Simulation summary

defect stannite ZnGa2Se4 (I-42m) was studied in MACE-MPA-0 (machine-learned potential), where its volume equals 25 Å³ per atom.
Within MS1, Pd2Si (P-62m) is found to have a density of states within about 0.2 eV of the Fermi level of 0.189 states/eV per atom.
perovskite potassium magnesium fluoride was studied in AFQMC, where its volume equals 13 Å³ per atom. As measured, KMgF3 (Pm-3m) has a volume of 12.67 Å³/atom (diffraction).
Within PET-OMat-S (machine-learned potential), Al4Pd5Sc (P4/mmm) is found to have a formation energy of -0.9 eV per atom.
Within PBEsol, CuGa3As2Se2 (P-4m2) (at 1.5 GPa) is found to have a lowest optical phonon at the zone centre (negative if imaginary) of 53.24 cm⁻¹.
Within revPBE0+SOC, Cs2TiF6 (P-3m1) (on the lattice of Cs2HfF6) is found to have a computed band gap of 8.0 eV.
cesium aluminum molybdate (CsAlMo2O8) (P-3m1) was studied in mBEEF, where its formation energy equals -2.6 eV per atom.
Within r2SCAN, GaAgFr2F6 (Fm-3m) ((111) in-plane biaxial strain of -1.5%) is found to have a computed smallest direct gap of 3.350 eV.
Within HSE06, NiAs-type BaO (P63/mmc) (-3% biaxial strain in the (11-20) plane) is found to have a computed smallest direct gap of 3.769 eV, an energy relative to the unstrained cell of 15.61 meV/atom and a mean in-plane stress, positive in tension of -4.068 GPa. In experiments on unstrained BaO (NaCl type, Fm-3m), the smallest direct gap is 3.98 eV (single crystal, 2 K, direct gap at X point).
OsSi4P4 (P1) (ε_[010] = +3%, uniaxial) was studied in r2SCAN, where its static dielectric constant equals 16.
Within MACE-MPA-0 (machine-learned potential), ZnHgCd2SeS3 (Pmm2) is found to have a volume of 26 Å³ per atom.
Within PBEsol, K2TlInBr4 (P2/m) is found to have a lowest optical phonon at the zone centre (negative if imaginary) of 25.90 cm⁻¹, a mean electronic relative permittivity of 3.712 and a long-wavelength refractive index (mean over directions) of 1.927.